{"formula": "NaCrVO4", "sg": "Cmc21", "xc": "r2SCAN+U", "volume per atom [Å³/atom]": 9.9}
{"formula": "rhombohedral HgHfO3", "sg": "R-3c, no. 167", "xc": "r2SCAN+rVV10", "volume per atom [Å³/atom]": 12.9}
{"formula": "tetragonal Ba3In2O5Br", "sg": "P4/mmm, no. 123", "xc": "r2SCAN+rVV10", "volume per atom [Å³/atom]": 20.4}
{"formula": "tetragonal Zr4Os3", "sg": "I4/mmm, no. 139", "case": "treated as non-magnetic", "xc": "DFT (r2SCAN)", "volume per atom [Å³/atom]": 18.2}
{"formula": "monoclinic Rb4GeO4", "sg": "P2_1/c, no. 14", "xc": "DFT (r2SCAN)", "volume per atom [Å³/atom]": 20.8, "experimental value": "volume = 20.65 Å³/atom (diffraction)"}
{"formula": "tetragonal CePt2Sn2", "sg": "P4/nmm, no. 129", "xc": "DFT (PBE)", "volume per atom [Å³/atom]": 22.9, "experimental value": "volume = 21.79 Å³/atom (diffraction)"}
{"formula": "rhombohedral TlLuO2", "sg": "R-3m, no. 166", "xc": "HSE06+D3", "volume per atom [Å³/atom]": 15.7}
{"formula": "rhombohedral Sb2Te2Se", "sg": "R-3m, no. 166", "xc": "r2SCAN+rVV10", "volume per atom [Å³/atom]": 30.8}
{"formula": "monoclinic AuP2", "sg": "C2/c, no. 15", "xc": "DFT (r2SCAN)", "volume per atom [Å³/atom]": 18.6}
{"formula": "monoclinic Y2O(PO4)F", "sg": "Cc, no. 9", "xc": "DFT (r2SCAN)", "volume per atom [Å³/atom]": 11.6}
{"formula": "Cu2GeSe3", "sg": "Cc", "xc": "hybrid DFT (HSE06)", "volume per atom [Å³/atom]": 21.9, "experimental value": "volume = 21.48 Å³/atom (293 K, diffraction)"}
{"formula": "rhombohedral Ca8NiP", "sg": "R3m, no. 160", "xc": "DFT (r2SCAN)", "volume per atom [Å³/atom]": 36.1}